Simulation summary

* Sc₁₀Sb₃P₅Te₂ (space group Amm2): MACE-MPA-0 (machine-learned potential) volume per atom 22.3 Å³/atom
* Y₂Co₂In (space group Immm): BEEF-vdW volume per atom 20.2 Å³/atom
* NiIr3Ga4 (space group Im-3m): BEEF-vdW volume per atom 14.1 Å³/atom
* Zr₃PdNi₃P₄ (space group Pm): PBEsol volume per atom 14.9 Å³/atom
* TiSe₅ (space group Cmcm): r2SCAN+rVV10 volume per atom 24.4 Å³/atom
* BaCuGa₃ (space group I4mm), +0.8% biaxial strain in the (001) plane: r2SCAN volume per atom 21.5 Å³/atom
* ordered Ga₀.₅Al₀.₅N (space group Cm), -0.8% biaxial strain in the (001) plane: PET-MAD-S 1.6 (machine-learned potential) volume per atom 10.8 Å³/atom
* Ba₂DyBiO₆ (space group Fm3̄m), at 4 GPa: r2SCAN volume per atom 15.6 Å³/atom; vs lab value: Ba2DyBiO6 (Fm-3m) at ambient pressure: volume = 15.81 Å³/atom (diffraction)
* Zr₂Mo₂CrC₅ (space group R3m), +2% uniaxial strain along [0001]: SevenNet-l3i5 (machine-learned potential) volume per atom 11.1 Å³/atom
* MgTa₂S₄ (space group Imm2), at 4 GPa: HSE06 volume per atom 17.4 Å³/atom
* ordered Ta₀.₂₅Nb₀.₇₅As₀.₅P₀.₅ (space group C2), +4.5% biaxial strain in the (001) plane: PET-OMat-S (machine-learned potential) volume per atom 18.1 Å³/atom
* PdPt₄ (space group C2/m): EAM (force field) volume per atom 14.9 Å³/atom
* cubic barium titanate (space group Pm3̄m), -2.4% biaxial strain in the (001) plane: PBEsol volume per atom 12.2 Å³/atom; vs lab value: unstrained BaTiO3 (Pm-3m): volume = 12.87 Å³/atom (diffraction)
* Ca₃Au₂Zn₂Sb₄ (space group P3̄m1), -1.2% biaxial strain in the (0001) plane: PBEsol volume per atom 24.6 Å³/atom
* SnS (space group P21/m): r2SCAN+rVV10 volume per atom 24.2 Å³/atom; vs lab value: SnS (Pnma): volume = 24.54 Å³/atom (diffraction)
* TaV₂Ge₂ (space group P4/mbm), -1% uniaxial strain along [100]: LAK volume per atom 15.3 Å³/atom